BeTe (space group P42/mnm, no. 136) / HSE03 / theoretical minimum direct band gap: 2.759 eV; vs measured: BeTe (F-43m): smallest direct gap 4.1 eV (298 K)
MgRh2B2 (space group I4/mmm) / HISS+SOC / density of electronic states g(E) within roughly 0.2 eV on either side of the Fermi level: 0.100 states/eV per atom
SrPtSi3 (space group Fmm2, no. 42) / SG4 / average volume per atom: 18 Å³/atom
gamma′-Co4N / mBEEF / average volume per atom: 10 Å³/atom
Cu2ZnGeTe4 (space group I-42m, no. 121), [100] axis strained uniaxially by -0.75% / r2SCAN / average volume per atom: 27 Å³/atom
InTaSe4 (space group P2/c, no. 13), +2% uniaxial deformation along [100], cell otherwise fixed / PBEsol / density of electronic states g(E) within roughly 0.4 eV on either side of the Fermi level: 0.223 states/eV per atom / strain energy per atom: 2.279 meV/atom / σ (uniaxial, tension positive): 1.493 GPa
NiAu2AgIn (space group P3m1, no. 156) / PBEsol / density of electronic states g(E) within roughly 0.2 eV on either side of the Fermi level: 0.488 states/eV per atom / isotropic shear modulus μ (Hill approximation): 16.99 GPa / VRH-averaged elastic modulus E: 48.75 GPa / c11: 155.0 GPa / c12: 133.2 GPa / c13: 87.26 GPa
Hf3ZrO (space group Pm-3m, no. 221) / BEEF-vdW / enthalpy of formation: -1.0 eV atom⁻¹
half-Heusler TiCoAs / B1WC / theoretical bandgap energy: 2.0 eV
NaAuS3 (space group C2/c, no. 15) / r2SCAN / enthalpy of formation: -0.4 eV atom⁻¹
Cu2Ga2O5 (space group R3m) / HSE06 / theoretical bandgap energy: 0.0 eV
MgLi2SiTe4 (space group I-42m, no. 121), [100] axis strained uniaxially by +1% / PBEsol (remark: without LO-TO splitting) / ω_max(Γ): 379 cm^-1
zircon-type LuVO4 (space group I41/amd) / HSE06+BSE (remark: doubtful) / binding energy of the first direct exciton: 1.256 eV / E_X (lowest bright state): 3.811 eV / refractive index n at 589 nm with electron-hole interaction: 2.164
IrIn6 (space group P4/mmm, no. 123) / MACE-MPA-0 (machine-learned potential) / average volume per atom: 25 Å³/atom
Al3GaP2As2 (space group Amm2, no. 38), +1.6% uniaxial deformation along [100], cell otherwise fixed / r2SCAN / lowest optical phonon frequency at Γ (imaginary shown as negative): 82.98 cm^-1 / average electronic part of the relative permittivity: 8.439 / zero-frequency electronic refractive index (directional average): 2.905
Ga6P3AsSb2 (space group P3m1, no. 156) / PBEsol / average volume per atom: 23 Å³/atom
Li3YSc2S3Te3 (space group P31m, no. 157), (10-10)-plane biaxial strain: -0.8% / PET-OMAD-S (machine-learned potential) / strain energy per atom: 0.881 meV/atom / half-trace of the in-plane stress tensor (compression negative): -0.699 GPa
In3PAsSb (space group Cm, no. 8) / B3LYP / theoretical minimum direct band gap: 0.572 eV
TiTa2Ru (space group Immm, no. 71) / optB88-vdW / enthalpy of formation: -0.3 eV atom⁻¹
Cs2TlPO4 (space group Imm2, no. 44) / PBEsol / enthalpy of formation: -2.0 eV atom⁻¹
ZrV3C4 (space group Pmm2, no. 25) / r2SCAN+rVV10 / theoretical bandgap energy: 0.0 eV
In2Al2GaN4As (space group Imm2, no. 44) / r2SCAN+D3(BJ)-ATM+SOC / enthalpy of formation: -0.6 eV atom⁻¹
LaNi2P2 (space group I4/mmm, no. 139) / PBEsol / ρλ along the c-axis: 12.63 10⁻¹⁶ Ω m²
GdSnN (space group P4/nmm), at 2 GPa / optB86b-vdW+U / density of electronic states g(E) within roughly 0.2 eV on either side of the Fermi level: 0.503 states/eV per atom / spin polarization near E_F: 7.24 % / maximum spin magnetic moment on a single atom: 6.826 Bohr magnetons
chalcopyrite MgSiP2 (space group I-42d, no. 122) / r2SCAN / cell length a: 5.713 Å / unit-cell parameter c: 10.18 Å / density: 2.285 g/cm^3 / average nearest-neighbor distance: 2.323 Å / mean nearest-neighbour (NN) distance of magnesium for a coordination number of 4: 2.541 Å; vs measured: a = 5.72, c = 10.11 Å, density 2.296 g/cm³ (chalcopyrite, X-ray)
BaInGeH (space group P3m1, no. 156) / mTASK / electron effective mass m*: 0.06 m_e
VS2 (space group P63mc, no. 186) / r2SCAN+D3(BJ)-ATM (remark: not the ground state; doubtful) / theoretical bandgap energy: 0.0 eV
YCo2Ge2 (space group I4/mmm, no. 139), +3% biaxial strain in (001), no Poisson relaxation / HSE06 / theoretical bandgap energy: 0.0 eV
Ir2CuAl (space group Fm-3m, no. 225) / r2SCAN+D3(BJ) / density of electronic states g(E) within roughly 0.2 eV on either side of the Fermi level: 0.888 states/eV per atom / avg. Fermi velocity v_F: 4.090 10⁵ m/s
InAlPAs (space group Pmm2, no. 25) / BEEF-vdW / average volume per atom: 25 Å³/atom
CaCoCu2O4 (space group P4/mmm, no. 123) / PBEsol (remark: without LO-TO splitting) / ω_max(Γ): 617 cm^-1
Ti3CoRh2 (space group P4/mmm, no. 123) / PET-OMat-S (machine-learned potential) / average volume per atom: 14 Å³/atom